Computed values

OsNb3 (P4/mmm); DFT-r2SCAN; average volume per atom 16.8 Å^3/atom [lab value: OsNb3 (Pm-3n): volume = 16.79 Å³/atom (diffraction)]